First-principles data

MgZrN<sub>2</sub> (#166)
functional: DFT (LDA)
theoretical energy gap: 0.99 eV

ZnCdSeTe (R3m)
functional: HSE12
theoretical energy gap: 1.09 eV

Mo<sub>3</sub>RhPt<sub>2</sub> (#123)
functional: DFT-HSE06
theoretical energy gap: 0.00 eV

CaAlSnGe<sub>2</sub> (#8)
functional: DFT-PBEsol
theoretical energy gap: 0.00 eV

Ruddlesden–Popper K<sub>2</sub>SrTa<sub>2</sub>O<sub>7</sub>
functional: DSH
theoretical energy gap: 5.11 eV
observed: optical gap = 3.8 eV (roughly, at an unstated temperature, by diffuse reflectance, on a powder)

GaS (#166), -1% uniaxial strain along [11-20]
functional: HSE06+D3(BJ)
theoretical energy gap: 2.41 eV
observed: GaS (3-layer polytype, R-3m): band gap = 2.55 eV (film, room-temperature photoluminescence)

KLaTl<sub>2</sub>I<sub>6</sub> (#146)
functional: GW (G0W0 from r²SCAN)
theoretical energy gap: 4.99 eV

Ca2LaTaO6 (C2/m), +2.25% shear strain between [100] and [010]
functional: DD-r²SCANH+SOC
theoretical energy gap: 5.95 eV

ScNi<sub>4</sub>Cu (#216), at 4 GPa
functional: DFT-HSE06
theoretical energy gap: 0.00 eV

ordered CdS<sub>0.75</sub>Se<sub>0.25</sub> (#139)
functional: HISS
theoretical energy gap: 1.25 eV

CdHg<sub>2</sub>Se<sub>2</sub>Te (#36)
functional: DFT-r2SCAN
remark: doubtful: the gap is so narrow that the bands may be crossed or inverted
theoretical energy gap: 0.04 eV

MnIn (#221)
functional: DFT-r2SCAN
remark: not the ground state
theoretical energy gap: 0.00 eV

C49 TiSi<sub>2</sub> (#63)
functional: HSEsol
theoretical energy gap: 0.00 eV
observed: band gap = 0 eV (C49, metallic, no gap)

ordered In<sub>0.4</sub>Al<sub>0.6</sub>As<sub>0.6</sub>P<sub>0.4</sub> (#160), +1% biaxial strain in the (0001) plane
functional: RS-DDH
theoretical energy gap: 1.95 eV

BaSn<sub>2</sub>Te<sub>3</sub> (#15)
functional: DFT-r2SCAN
theoretical energy gap: 1.11 eV

SrAuZn<sub>2</sub>Ge (#107), on the lattice of CaAuZn2Ge
functional: vdW-DF-C09
theoretical energy gap: 0.00 eV